SevenNet-l3i5 (machine-learned potential) run on orthorhombic lanthanum gallium oxide finished: average volume per atom = 12.2 Å3/atom [observed: volume 11.74 Å³/atom (diffraction)]